Computed values

PBEsol predicts that La8O8STe3 (P4/mmm) has a crystallographic density D_x of 6.550 g/cm3, a mean nearest-neighbour distance of 2.582 angstrom, a lattice parameter a of 4.041 angstrom, a lattice parameter c of 25.68 angstrom and an average distance from the La site to its 4 nearest neighbors of 2.355 angstrom.

r2SCAN+D3(BJ) gives WTiSe2Te2 (P-6m2) a crystallographic density D_x of 7.564 g/cm3, a mean nearest-neighbour distance of 2.650 angstrom, a lattice parameter a of 3.465 angstrom, a lattice parameter c of 13.61 angstrom and an average distance from the Ti site to its 6 nearest neighbors of 2.732 angstrom.

PBEsol gives CuSnO2 (P4/nmm) a crystallographic density D_x of 5.634 g/cm3, a mean nearest-neighbour distance of 2.091 angstrom, a lattice parameter a of 3.804 angstrom, a lattice parameter c of 8.727 angstrom and an average distance from the Cu site to its 4 nearest neighbors of 1.958 angstrom.

r²SCAN gives VWO5 (I4mm) a crystallographic density D_x of 4.512 g/cm3, a mean nearest-neighbour distance of 1.817 angstrom, a lattice parameter a of 5.095 angstrom, a lattice parameter c of 8.927 angstrom and an average distance from the V site to its 5 nearest neighbors of 1.822 angstrom.

rev-vdW-DF2 predicts that WMoS4 (P-3m1) has a crystallographic density D_x of 6.305 g/cm3, a mean nearest-neighbour distance of 2.413 angstrom, a lattice parameter a of 3.169 angstrom, a lattice parameter c of 24.72 angstrom and an average distance from the S site to its 3 nearest neighbors of 2.413 angstrom.

PBE predicts that FeSi-type MnSi (+1% [110] uniaxial strain) has a crystallographic density D_x of 5.905 g/cm3, a mean nearest-neighbour distance of 2.291 angstrom, a distance from silicon to the closest atom in its first coordination shell of 2.284 angstrom, a longest Si–X distance (X = first-shell neighbor) of 2.827 angstrom and a mean ε_trans of -0.219 %. As measured, unstrained MnSi (P213) has a density of 5.9 g/cm³ (given as specific gravity).

PBE gives GaNbC2 (R3m) a crystallographic density D_x of 5.612 g/cm3, a mean nearest-neighbour distance of 2.026 angstrom, a lattice parameter a of 3.434 angstrom, a lattice parameter c of 16.22 angstrom and an average distance from the Nb site to its 4 nearest neighbors of 2.058 angstrom.

PBEsol gives Sc2GeSiO7 (Cm) a crystallographic density D_x of 3.839 g/cm3, a mean nearest-neighbour distance of 1.752 angstrom, a lattice parameter a of 6.465 angstrom, a lattice parameter b of 8.599 angstrom, a lattice parameter c of 4.820 angstrom and a lattice angle β of the conventional cell of 102.4 °.

PBE+D3(BJ) gives rhombohedral Sb2Se3 a crystallographic density D_x of 6.073 g/cm3, a mean nearest-neighbour distance of 2.836 angstrom, a lattice parameter a of 4.024 angstrom, a lattice parameter c of 28.10 angstrom and an average distance from the Sb site to its 6 nearest neighbors of 2.889 angstrom. Experiment gives Sb2Se3 (Pnma) a density of 5.848 g/cm³. Experiment gives Sb2Se3 (R-3m) a = 4.02 Å (film, 15 nm, RHEED).

PBEsol gives Al4HfTiC5 (R3m) a crystallographic density D_x of 5.282 g/cm3, a mean nearest-neighbour distance of 2.049 angstrom, a lattice parameter a of 3.276 angstrom, a lattice parameter c of 40.02 angstrom and an average distance from the Ti site to its 6 nearest neighbors of 2.254 angstrom.

PBEsol predicts that CsLuSn2O6 (I-42m) has a crystallographic density D_x of 7.957 g/cm3, a mean nearest-neighbour distance of 2.185 angstrom, a lattice parameter a of 5.672 angstrom, a lattice parameter c of 8.321 angstrom and an average distance from the Lu site to its 4 nearest neighbors of 2.244 angstrom.

PBEsol gives MnZn6 (Cmmm) a crystallographic density D_x of 7.350 g/cm3, a mean nearest-neighbour distance of 2.575 angstrom, a lattice parameter a of 6.585 angstrom, a lattice parameter b of 7.907 angstrom, a lattice parameter c of 3.881 angstrom and an average distance from the Zn site to its 11 nearest neighbors of 2.690 angstrom.